Calculated properties

* Nb2Co3Cu [R-3m], neutral Co-on-Nb antisite, 24-atom cell: GGA-PBEsol average DOS within approximately ±0.4 eV of the Fermi level 1.330 states/eV per atom, DOS spin polarization near E_F -7.38 %, M_tot per cell 4.025 μB, largest local magnetic moment (spin contribution) 1.115 μB
* α-PbO2-type SnO2 [Pbcn, no. 60]: DSH calculated electronic band gap 4.15 eV [experiment: SnO2 (Pbcn): band gap 3.74 eV (film, optical transmission)]